DFT results

At the PET-OMat-S (machine-learned potential) level, the hafnium vanadium nitride Hf4VN3 [P6_3/mmc, No. 194] shows a polycrystalline shear modulus in the Voigt-Reuss-Hill approximation of 82.02 GPa, a VRH Young's modulus of 212.9 GPa, an elastic stiffness constant C11 of 299.8 GPa, an elastic stiffness constant C12 of 138.9 GPa, an elastic stiffness constant C13 of 105.9 GPa and an elastic stiffness constant C33 of 283.1 GPa.

At the SevenNet-0 (machine-learned potential) level, carborundum [R-3m, No. 166] shows a lowest zone-centre optic mode frequency (negative when imaginary) of 211.5 cm⁻¹.

According to PBE, the manganese tin germanide Mn6SnGe [P4/mmm, No. 123] (uniaxial [100] strain of +1%) (remark: not the ground state) has an average volume per atom of 13.3 Å^3/atom.

At the PBEsol level, BST 50/50 [Pm, No. 6] ((001) biaxial strain, ε∥ = +2.4%, ε⊥ = 0) shows an average electron effective mass of 0.92 mₑ.

At the PBE level, delta-tungsten mononitride [P-6m2, No. 187] (uniaxial [1-100] strain of +0.8%) shows an average volume per atom of 10.4 Å^3/atom. In the lab, unstrained WN (P-6m2) shows a volume of 10.23 Å³/atom (diffraction).

According to PBEsol, MnCoB2 [Pmn21] (-1% uniaxial strain along [100]) has a density of states within about 0.2 eV of the Fermi energy of 0.527 states/eV per atom, a spin polarization P close to the Fermi level of -43.25 %, a largest on-site spin moment of 1.656 μ_B, an E(ε) − E(0) of 0.928 meV per atom and an applied uniaxial stress (σ > 0 for tension) of -3.671 GPa.

According to LDA, BaMoP2O8 [C2/m] (+2% biaxial strain in the (001) plane) has a largest on-site spin moment of 1.545 μ_B. As measured, unstrained BaMoP2O8 (monoclinic yavapaiite-type, C2/m) has an ordered moment of 1.42 μB (for Mo, 1.5 K, neutron powder diffraction).

At the PET-OMat-S+D3(BJ) (machine-learned potential) level, TiS3 [P21/m] shows a polycrystalline shear modulus in the Voigt-Reuss-Hill approximation of 26.60 GPa, a VRH Young's modulus of 66.74 GPa and a VRH Poisson's ratio of 0.255.

At the MS2 level, half-Heusler zirconium nickel stannide (remark: without LO-TO splitting) shows a highest-frequency Γ mode without LO–TO splitting of 236 cm⁻¹.

At the PBEsol level, the zirconium titanium platinum silicide ZrTi2PtSi4 [Pm, No. 6] (-1% biaxial strain parallel to (001)) shows a density of states within about 0.2 eV of the Fermi energy of 0.554 states/eV per atom, an E(ε) − E(0) of 1.383 meV per atom and a mean in-plane stress (negative in compression) of -1.656 GPa.

At the RPBE level, lanthanum manganese oxide [R-3c, No. 167] shows a largest on-site spin moment of 3.668 μ_B. In experiments on LaMnO3 (orthorhombic, Pnma), the ordered moment is 3.7 μB (for Mn, 4.2 K).

According to PBE, BaSrHfZrO6 [F-43m, No. 216] (remark: doubtful: it includes the strain energy of another functional's geometry) has a formation energy per atom of -3.27 eV/atom.

According to WC, Ag3BrI2 [P-3m1, No. 164] has a formation energy per atom of -0.36 eV/atom.

At the PBEsol+U level, HfTiZr2O8 [I-42m] (+2.25% biaxial strain in the (001) plane) shows an average volume per atom of 11.3 Å^3/atom.

According to r2SCANh, the calcium titanium manganese oxide Ca2Ti2MnO8 [C2/m, No. 12] (+1% biaxial strain parallel to (001)) has a magnetic moment of 0.23 μ_B/atom.

At the PBE level, Mg2LiIr3In2 [P-4m2] (on the lattice of Mg2LiNi3In2) shows a mean nearest-neighbour (NN) spacing of 2.695 Å and a ⟨dNN⟩ (Ir site, 8-fold coordination) of 2.709 Å.

According to PBE+D3, MgZnO2 [P3m1] (P3m1 order with 17% unlike pairs) (remark: doubtful: it includes the strain energy of another functional's geometry) has an energy per atom referenced to the P3m1-ordered phase with 33% unlike pairs of 2.151 meV per atom.

At the PBEsol level, hcp cobalt metal (-1% biaxial strain parallel to (0001)) shows a cell parameter a of 2.430 Å, a c-axis lattice parameter of 3.983 Å, a density ρ of 9.610 g/cm3, a mean nearest-neighbour (NN) spacing of 2.430 Å, a shortest center-to-vertex distance in the Co coordination polyhedron of 2.430 Å and a maximum first-shell bond length around cobalt of 2.436 Å. Experimentally, unstrained Co (hcp, P63/mmc) has a density of 8.8 g/cm³ (298 K). Experimentally, unstrained Co (α, hP2, P63/mmc) has a = 2.507, c = 4.069 Å (298 K).

According to r2SCAN+D4, the cadmium zinc oxide CdZnO2 [P3m1, No. 156] (-1.5% biaxial strain parallel to (0001)) has a calculated band-gap energy of 0.00 eV.

At the r2SCAN level, the barium copper chromium fluoride BaCuCrF7 [C2, No. 5] shows a largest on-site spin moment of 2.860 μ_B.

At the PET-OMAD-S (machine-learned potential) level, Zn4S3O [Cm, No. 8] (-2.4% biaxial strain parallel to (010)) shows an average volume per atom of 16.7 Å^3/atom.

According to SevenNet-0 (machine-learned potential), the vanadium molybdenum nitride VMo2N3 [P6_3/mmc, No. 194] has an average volume per atom of 9.8 Å^3/atom.

At the PBE level, In2PAs [P-4m2] (remark: doubtful) shows a polycrystalline shear modulus in the Voigt-Reuss-Hill approximation of 25.18 GPa, a VRH Young's modulus of 65.33 GPa, an elastic stiffness constant C11 of 91.59 GPa, an elastic stiffness constant C12 of 28.00 GPa, an elastic stiffness constant C13 of 41.78 GPa and an elastic stiffness constant C33 of 76.42 GPa.

At the PBE level, an ultrathin sheet of tungsten disulphide (uniaxial strain of +2% in the sheet plane, transverse to the shortest primitive vector, no Poisson relaxation) shows an E_vac − E_VBM of 5.66 eV.

At the r2SCAN level, an ultrathin sheet of cadmium(II) iodide (in-plane strain: +2%, biaxial) shows a mean nearest-neighbour (NN) spacing of 3.034 Å, a thickness between the outermost atoms of 3.365 Å, a shortest center-to-vertex distance in the I coordination polyhedron of 3.034 Å and a maximum first-shell bond length around iodine of 3.034 Å.

According to PBE+D3(BJ), PbTiCSn [Pmm2, No. 25] (under 1 GPa) (remark: doubtful) has an avg. Fermi velocity vF of 3.970 10⁵ m/s.

According to PBEsol, the titanium tungsten oxide TiWO5 [Pm, No. 6] has a hole conductivity effective mass (directional harmonic mean) of 1.904 mₑ.

According to HSE06, the scandium rhenium oxide Sc2ReO5 [P4/n, No. 85] has a calculated band-gap energy of 1.45 eV.

At the WC level, the calcium mercury hydride CaHgH3 [R3c, No. 161] (remark: doubtful: it includes the strain energy of another functional's geometry) shows a formation energy per atom of -0.11 eV/atom.

At the PBE level, the sodium gold scandium fluoride Na2AuScF6 [Fm-3m, No. 225] (remark: doubtful) shows a hole conductivity effective mass (directional harmonic mean) of 2.064 mₑ.

According to PBEsol, TiNbCN [P4/mmm, No. 123] has an average volume per atom of 10.2 Å^3/atom.

According to PBE+U, the silver cadmium vanadium fluoride AgCdVF6 [P-31c, No. 163] has an average volume per atom of 14.8 Å^3/atom.